Computed values

At the mBJ level, Bi₂ScAlO₆ (P4/mmm) shows a calculated energy gap of 1.91 eV.
According to DFT-PBE, LuGaAl₂O₆ (R3) has a calculated energy gap of 3.80 eV.
According to DFT (LDA), Ag₃Cu₃Sn₂ (Pmm2) (under biaxial strain of -1.5% in the (001) plane) has a calculated energy gap of 0.00 eV.
At the DFT-PBE level, a two-dimensional structure of Sc₂SSe₂ shows a calculated energy gap of 1.31 eV.
At the r2SCAN+D3(BJ)+SOC level, YSc2In2N5 (Imm2) (-2% biaxial strain in the (001) plane) shows a calculated energy gap of 1.26 eV.
When unstrained CsMgCl3 (P63/mmc) is measured, the band gap is 8.5 eV. At the DFT-PBEsol level, hexagonal CsMgCl₃ (uniaxial strain ∥ [0001]: +1.5%) shows a calculated energy gap of 4.91 eV.
At the HSE06@PBE level, Mo₂SSe₃ (P2/m) (under +4.5% shear between [010] and [001]) shows a calculated energy gap of 1.24 eV.
As measured, GaSe (P63mc) has a band gap of 3.0 eV (film, 2 layers, 77 K, scanning tunnelling spectroscopy). According to HSE06@PBE, delta-GaSe (P63mc) (+1% uniaxial strain along [11-20], other dimensions held) has a calculated energy gap of 1.58 eV.
At the HSE06@PBE level, BaNCSCl (P2₁/m) (uniaxial strain ∥ [010]: +1.5%) shows a calculated energy gap of 5.31 eV.
According to DFT-PBE, CoCuInAl (P4mm) has a calculated energy gap of 0.00 eV.
According to DFT-HSE06, orthorhombic FeS₂ has a calculated energy gap of 2.31 eV.
At the DFT-r2SCAN level, Nb₃TaO₈ (C222) (under an applied pressure of 16 GPa) shows a calculated energy gap of 0.00 eV.
At the DFT-PBEsol level, Sc₃Ga₂N₅ (R3̄m) shows a calculated energy gap of 0.46 eV.
At the HSE06@PBE level, Ag₂TaNbO₆ (R3) shows a calculated energy gap of 3.64 eV.
At the DFT (LDA) level, ScYAl₂O₆ (P3̄m1) shows a calculated energy gap of 3.72 eV.
At the GW (G0W0@PBE) level, SiGeO₄ (Cmmm) shows a calculated energy gap of 4.69 eV.